Calculations on As incorporated on the N sublattice (site 2 of 6) in Ga5N6Sc [P3m1, #156] (substitution level 1/18) with r2SCAN meta-GGA yield a theoretical widest gap in the density of states around EF of 1.465 eV and a theoretical E_gap (HOMO-LUMO) of 1.465 eV. Calculations on Nb substituting for Ta in monoclinic LaTaO4 [P21/c] (1 in 4) with B1WC yield a theoretical widest gap in the density of states around EF of 4.586 eV and a theoretical E_gap (HOMO-LUMO) of 4.586 eV. Calculations on As incorporated on the P sublattice in GaO2PS2 [P1, #1] (substitution level 1/6) with DFT-LDA yield a theoretical widest gap in the density of states around EF of 2.451 eV and a theoretical E_gap (HOMO-LUMO) of 2.451 eV. Calculations on Sb substituting for Te (site 1 of 3) in MgCd5Te6 [P-4m2] (1 in 12) with HSE06 hybrid DFT yield a theoretical widest gap in the density of states around EF of 1.208 eV and a theoretical E_gap (HOMO-LUMO) of 0.000 eV. Calculations on N incorporated on the O sublattice in Cl5Cs2IrO [Cmcm, #63] (substitution level 1/4) with DFT (PBEsol) (remark: doubtful: the moment doesn't fit the electron count, so bands are partly filled on this k-mesh) yield a theoretical widest gap in the density of states around EF of 0.825 eV and a theoretical E_gap (HOMO-LUMO) of 0.024 eV. Calculations on neutral Ga on the In site in Ga3InP3Sb [Pm, #6] (supercell of 32 atoms) with CAM-B3LYP+SOC yield a theoretical widest gap in the density of states around EF of 3.044 eV and a theoretical E_gap (HOMO-LUMO) of 3.044 eV. With DFT (PBEsol), we obtain for a neutral O-site vacancy in anti-K2NiF4-type Br2K4O (supercell of 35 atoms) a theoretical widest gap in the density of states around EF of 0.807 eV and a theoretical E_gap (HOMO-LUMO) of 0.206 eV. With B1WC, we obtain for GaAlS2Se [Cm] a theoretical widest gap in the density of states around EF of 2.856 eV and a theoretical E_gap (HOMO-LUMO) of 2.856 eV. Calculations on Cl2PtTe [P2_1/m, #11] with r2SCAN+rVV10 yield a theoretical widest gap in the density of states around EF of 1.608 eV and a theoretical E_gap (HOMO-LUMO) of 1.608 eV. Calculations on P incorporated on the Se sublattice in Cd5Se2Te3 [Cm, #8] (substitution level 1/6) with DFT-LDA yield a theoretical widest gap in the density of states around EF of 0.310 eV and a theoretical E_gap (HOMO-LUMO) of 0.000 eV. Experimentally, undoped CdSe0.4Te0.6 (alloy) has a band gap of 1.32 eV (minimum of gap versus composition). Calculations on a neutral native Zn interstitial in O2SnZn [Pm, #6] (supercell of 32 atoms) with HLE16 yield a theoretical widest gap in the density of states around EF of 1.169 eV and a theoretical E_gap (HOMO-LUMO) of 1.169 eV. Calculations on S substituting for O in Cs3MoO3F3 [R3] (1 in 9) with DFT (PBEsol) yield a theoretical widest gap in the density of states around EF of 2.494 eV and a theoretical E_gap (HOMO-LUMO) of 2.494 eV. With DD-r2SCANH, we obtain for W incorporated on the Ba sublattice in NiAs-type baria (substitution level 1/18) a theoretical widest gap in the density of states around EF of 2.264 eV. Measurements on undoped BaO (rocksalt, Fm-3m) find a band gap of 4.0 eV. Calculations on a neutral Si vacancy (site 2 of 2) in LuSi2TaO8 [I-4m2] (36-atom cell) with HSE06 hybrid DFT yield a theoretical widest gap in the density of states around EF of 3.758 eV and a theoretical E_gap (HOMO-LUMO) of 3.758 eV. Calculations on a neutral Li interstitial in Pb4Sn3S5Se2 [Cm] (42-atom cell) with HSE06 hybrid DFT yield a theoretical widest gap in the density of states around EF of 0.335 eV and a theoretical E_gap (HOMO-LUMO) of 0.000 eV. With HSE06 hybrid DFT, we obtain for Br incorporated on the Cl sublattice (site 2 of 2) in thallium cadmium trichloride [Imma, #74] (substitution level 1/18) a theoretical widest gap in the density of states around EF of 3.308 eV and a theoretical E_gap (HOMO-LUMO) of 3.308 eV. With HSE06 hybrid DFT, we obtain for In3Al2PAs4 [Imm2] a theoretical widest gap in the density of states around EF of 1.347 eV and a theoretical E_gap (HOMO-LUMO) of 1.347 eV. With RS-DDH, we obtain for Ga6NP5 [C222] a theoretical widest gap in the density of states around EF of 1.522 eV and a theoretical E_gap (HOMO-LUMO) of 1.522 eV. Calculations on a neutral Br vacancy in HfBr2I2 [P2/c] (30-atom cell) with DSH (remark: doubtful) yield a theoretical widest gap in the density of states around EF of 2.269 eV. With vdW-DF, we obtain for hafnium titanate [Pnc2, #30] a theoretical widest gap in the density of states around EF of 3.244 eV and a theoretical E_gap (HOMO-LUMO) of 3.244 eV. Experimentally, HfTiO4 (orthorhombic, Pbcn) has an optical gap of 3.42 eV (nanostructure, nanocrystalline sputtered film, allowed indirect transition, optical transmission). With HSE06 hybrid DFT, we obtain for In incorporated on the Si sublattice in MgNa4Se6Si2 [C2, #5] (substitution level 1/4) a theoretical widest gap in the density of states around EF of 2.188 eV, a theoretical E_gap (HOMO-LUMO) of 0.898 eV, a total spin moment ms of the cell of 1 μ_B and a maximum spin magnetic moment on a single atom of 0.113 μ_B. Experimentally, undoped MgNa4Se6Si2 (C2) has a band gap of 2.85 eV (UV-vis-NIR diffuse reflectance). With HSE06 hybrid DFT, we obtain for 2H-gallium monophosphide a theoretical widest gap in the density of states around EF of 2.187 eV and a theoretical E_gap (HOMO-LUMO) of 2.187 eV. When GaP (P63mc) is measured, the band gap is 2.19 eV (nanostructure, film, 10 K, photoluminescence excitation). With HSE06 hybrid DFT, we obtain for Ge incorporated on the P sublattice (site 4 of 4) in AsGa6P4Sb [P3m1, #156] (substitution level 1/16) (remark: doubtful) a theoretical widest gap in the density of states around EF of 0.903 eV, a total spin moment ms of the cell of 0.000 μ_B and a maximum spin magnetic moment on a single atom of 0.000 μ_B. Calculations on HfSnGe2O8 [C2/m] with DFT-LDA yield a theoretical widest gap in the density of states around EF of 1.907 eV and a theoretical E_gap (HOMO-LUMO) of 1.907 eV. Calculations on Si incorporated on the Sb sublattice (10-fold site) in AuKRbSb [Amm2, #38] (substitution level 1/8) with HSE06 hybrid DFT (remark: doubtful) yield a theoretical widest gap in the density of states around EF of 0.735 eV. Calculations on Pd incorporated on the Sn sublattice in rutile tin(IV) oxide (12.5% Pd doping) with r2SCAN meta-GGA yield a theoretical widest gap in the density of states around EF of 1.415 eV and a theoretical E_gap (HOMO-LUMO) of 1.415 eV. When undoped SnO2 (P42/mnm) is measured, the band gap is 3.6 eV (bulk). Calculations on I incorporated on the S sublattice in Ag2HgS2SnTe2 [C2, #5] (substitution level 1/8) with HSE06 hybrid DFT yield a theoretical widest gap in the density of states around EF of 0.421 eV and a theoretical E_gap (HOMO-LUMO) of 0.000 eV. Calculations on Cl incorporated on the C sublattice in silver tetracyanoborate [P-43m, #215] (3.57% Cl doping) with HSE06 hybrid DFT yield a theoretical widest gap in the density of states around EF of 3.128 eV, a theoretical E_gap (HOMO-LUMO) of 3.128 eV, a total spin moment ms of the cell of 1 μ_B and a maximum spin magnetic moment on a single atom of 0.604 μ_B. With r2SCAN meta-GGA, we obtain for FeTi2O5 [P-1] (remark: doubtful) a theoretical widest gap in the density of states around EF of 0.994 eV. With HSE06 hybrid DFT, we obtain for Pt substituting for Pd in PdGeS3 [C2/m] (25% Pt) a theoretical widest gap in the density of states around EF of 2.191 eV and a theoretical E_gap (HOMO-LUMO) of 2.191 eV. With DD-RSH-CAM, we obtain for Br4Li2Mg [Cmmm, #65] a theoretical widest gap in the density of states around EF of 7.303 eV and a theoretical E_gap (HOMO-LUMO) of 7.303 eV. With HSE06 hybrid DFT, we obtain for I incorporated on the Br sublattice (site 2 of 3) in a sheet of AlAuBr3Cl (substitution level 1/18) a theoretical widest gap in the density of states around EF of 4.476 eV and a theoretical E_gap (HOMO-LUMO) of 4.476 eV.